DFT results

When CO8Si2Ti (space group #5) is calculated with r2SCAN, the enthalpy of formation is -2.47 eV per atom. When Cs2PbSnBr6 (space group I4/mmm) is calculated with r2SCAN, the a is 8.318 Å, the unit-cell edge length c is 11.79 Å, the theoretical density is 4.360 g cm⁻³ and the mean nearest-neighbor separation is 3.168 Å. When tellurium (space group #221) (uniaxially strained by -2% along [110]) is calculated with r2SCAN, the DOS near EF (about ±0.2 eV) is 0.557 states/eV per atom, the ⟨vF⟩ is 15.69 10⁵ m/s and the uniaxial stress (tension positive) is -0.405 GPa. We ran SevenNet-0 (machine-learned potential) on Ti7C2N5 (space group C2/m) (C2/m order with 43% unlike pairs) and found that its enthalpy of formation is -1.57 eV per atom. When NiCdBi8 (space group C222) is calculated with PBEsol, the V/N is 28.5 Å3/atom. We ran PBE on Ge3Mg4Si (space group #38) and found that its V/N is 19.4 Å3/atom. We ran revPBE on GeMnNiPd (space group #216) and found that its magnetic moment is 1.01 μ_B/atom. When AlLa2O6Ru (space group #123) is calculated with PET-OMat-S (machine-learned potential), the K0 is 190 GPa. When CoGa2Pd4 (space group #62) is calculated with PBE, the V/N is 14.5 Å3/atom. When Ba4SrZr5O15 (space group Cmmm) is calculated with MACE-MPA-0 (machine-learned potential), the enthalpy of formation is -3.37 eV per atom. When CdPbSe2 (space group #123) is calculated with PET-OMAD-S (machine-learned potential), the frequency of the lowest Γ-point optical mode (negative values denote imaginary frequencies) is 24.69 cm-1. We ran PBEsol on cubic cesium lead fluoride (space group #221) (biaxially strained by +1.5% in the (001) plane) and found that its V/N is 22.7 Å3/atom. In experiments on unstrained CsPbF3 (Pm-3m), the volume is 21.77 Å³/atom (diffraction). When LaPt2Ti (space group #225) is calculated with PBE (remark: not the ground state), the enthalpy of formation is -0.64 eV per atom. We ran PBEsol on HfCoSi (space group F-43m) and found that its frequency of the lowest Γ-point optical mode (negative values denote imaginary frequencies) is 195.3 cm-1. We ran SevenNet-l3i5 (machine-learned potential) on Pt3Si4Zr (space group #6) (biaxially strained by -3% in the (001) plane) and found that its ΔE vs. the undeformed cell is 13.78 meV/atom and its average in-plane stress (tensile positive) is -4.546 GPa. We ran SCAN on BaCaO6Ru2 (space group #121) (remark: doubtful: it includes the strain energy of another functional's geometry) and found that its enthalpy of formation is -1.98 eV per atom. We ran PET-OMat-S (machine-learned potential) on BiCl6Cs2Li (space group #123) and found that its enthalpy of formation is -1.71 eV per atom. We ran PBEsol on Br2CaH12O6 (space group #150) (uniaxially strained by -0.5% along [0001]) and found that its calculated electronic band gap is 4.13 eV. We ran PBEsol on CaO6PbTi2 (space group #25) (remark: doubtful) and found that its direction-averaged hole mass mh (harmonic mean) is 1.387 m₀. When AsMg2Mn2P (space group #62) is calculated with PBE, the maximum site-projected spin moment is 2.740 μB. When Li4GeSiS6 (space group Cm) is calculated with PET-OMat-S (machine-learned potential), the V/N is 20.4 Å3/atom. When AlCGaO (space group #156) is calculated with PBEsol, the stiffness matrix element C33 is 103.1 GPa, the stiffness matrix element C44 is 68.73 GPa, the Voigt-Reuss-Hill Poisson ratio ν_VRH is 0.301, the longitudinal sound speed in the polycrystalline material is 6.808 km/s, the S-wave velocity of the polycrystalline material is 3.630 km/s and the Debye temperature from elastic constants is 531.7 K. When BrMoTe4 (space group #2) (at 2 GPa) is calculated with r²SCAN+D3(BJ), the electron band mass is 0.37 m₀. We ran LDA on tetragonal BaTiO3 (space group P4mm) (-1% uniaxial strain along [100]) and found that its V/N is 12.3 Å3/atom. In the lab, unstrained BaTiO3 (P4mm) shows a volume of 12.85 Å³/atom (diffraction).